Within HSE, LaCoNb2O7Cl (space group P4/mmm) is found to have a maximum local spin moment of 2.717 μ_B. As measured, LaCoNb2O7Cl (P4/mmm) has an ordered moment of 3.5 μB (for Co, neutron powder diffraction).
GaAgS2 (space group #166) (shear strain of +1.5% between the [11-20] and [1-100] directions) was studied in HISS (remark: doubtful), where its directionally averaged hole effective mass (harmonic mean) equals 0.545 m_e.